Computed values

ordered W0.5Mo0.5Se3 [P4/mmm, no. 123]
functional: PBE
near-Fermi-level density of states (DOS, window half-width ≈ 0.2 eV): 0.782 states/eV per atom

InAl2P2Sb [P3m1, no. 156]
functional: r²SCAN+D3(BJ)-ATM
remark: doubtful
electron effective mass m*: 0.15 mₑ

W2Mo2S3Se5 [P3m1, no. 156]
functional: PBE+D3(BJ)
lattice parameter along the a axis: 3.229 angstrom
cell parameter along the c axis: 25.02 angstrom
volumetric mass density: 7.724 g cm⁻³
average nearest-neighbor distance: 2.468 angstrom
shortest W–X distance (X in the first shell): 2.415 angstrom
longest W–X distance (X = first-shell neighbor): 2.533 angstrom

PbHgTe2 [P3m1]
functional: HSE06
remark: doubtful: the step to a band edge, which was taken from another method's bands, may not hold here
calculated band-gap energy: 0.83 eV

cadmium manganese oxide (CdMnO2) [R-3m, no. 166], +2.4% biaxial strain in the (0001) plane
functional: r²SCAN
maximum atom-resolved spin moment: 4.522 Bohr magnetons

Be2GaN2Cl [P-6m2]
functional: GW (G₀W₀@PBE)
calculated band-gap energy: 2.53 eV

InS [I4/mcm], -1.5% uniaxial strain along [110]
functional: LDA
lattice parameter along the a axis: 7.542 angstrom
cell parameter along the c axis: 6.493 angstrom
volumetric mass density: 5.285 g cm⁻³
average nearest-neighbor distance: 2.657 angstrom
shortest S–X distance (X in the first shell): 2.474 angstrom
longest S–X distance (X = first-shell neighbor): 2.477 angstrom
lab value: unstrained InS (orthorhombic, Pnnm): density 5.2 g/cm³ (298 K)

Ge3Sn [P-3m1], -0.8% biaxial strain in the (0001) plane
functional: GFN1-xTB (tight binding)
strain energy: 1.083 meV per atom
average in-plane stress (σ_xx + σ_yy)/2 (tensile > 0): -0.794 GPa

Sr2NbPbO6 [P4/mmm]
functional: LDA
formation energy per atom: -2.61 eV/atom

Ti2TaNbN4 [R3m], +1.6% biaxial strain in the (0001) plane, other dimensions held
functional: r²SCAN
average nearest-neighbor distance: 2.164 angstrom
shortest Ta–X distance (X in the first shell): 2.186 angstrom
longest Ta–X distance (X = first-shell neighbor): 2.203 angstrom

lithium tin carbide (Li2Sn2C3) [R3m, no. 160]
functional: r²SCAN
near-Fermi-level density of states (DOS, window half-width ≈ 0.2 eV): 0.304 states/eV per atom

Al3PAs2 [Imm2, no. 44]
functional: PBEsol
min. optical phonon freq. at Γ (imag. as negative): 92.02 cm⁻¹

ordered AlAs0.5Sb0.5 [P-4m2, no. 115]
functional: LDA (VWN)
calculated band-gap energy: 0.00 eV

scandium aluminum indium nitride (Sc2AlInN4) [Pmm2, no. 25], -0.8% biaxial strain in the (001) plane
functional: PBEsol
calculated band-gap energy: 1.13 eV

CSi5N8 [R-3m]
functional: LDA
calculated band-gap energy: 0.00 eV

AsI3 [R-3, no. 148], at 4 GPa
functional: SevenNet-0+D3(BJ) (machine-learned potential)
mean atomic volume: 31.4 Å3/atom
lab value: AsI3 (R-3) at ambient pressure: volume 40.19 Å³/atom (diffraction)

ferroelectric LiNbO3, +1.6% uniaxial strain along [0001], other dimensions held
functional: HSE06@PBE
calculated direct gap E_g,dir: 5.446 eV
lab value: unstrained LiNbO3 (R3c): smallest direct gap 3.9 eV (single crystal, 298 K, direct transition)

Cu3Au-type NbIr3
functional: LDA
near-Fermi-level density of states (DOS, window half-width ≈ 0.2 eV): 0.385 states/eV per atom
average Fermi velocity: 6.287 10⁵ m/s

Pt3Zn3Ge2 [Pm], -2.4% biaxial strain in the (001) plane, other dimensions held
functional: PBEsol
average nearest-neighbor distance: 2.508 angstrom
shortest Ge–X distance (X in the first shell): 2.484 angstrom
longest Ge–X distance (X = first-shell neighbor): 2.647 angstrom

ZnAl2O4 spinel [Fd-3m], +3% biaxial strain in the (001) plane
functional: GLLB-SC
remark: doubtful
hole eff. mass (directional harmonic avg.): 1.146 mₑ

yttrium nitride (YN) [P4/nmm, no. 129]
functional: LDA
remark: doubtful: it includes the strain energy of another functional's geometry
formation energy per atom: -1.60 eV/atom
lab value: YN (cubic, Fm-3m): formation enthalpy -299.2 kJ/mol (298 K)

cadmium tin oxide (CdSnO2) [P4mm, no. 99]
functional: SevenNet-l3i5+D3(BJ) (machine-learned potential)
formation energy per atom: -1.05 eV/atom

Fe4Co3Ni [P4/mmm], +1% uniaxial strain along [110]
functional: PBE
calculated band-gap energy: 0.00 eV

Ni2Pt2GeSi3 [Pm, no. 6], -0.8% uniaxial strain along [010]
functional: PBE
strain energy: 0.255 meV per atom
uniaxial stress (tension positive): -0.900 GPa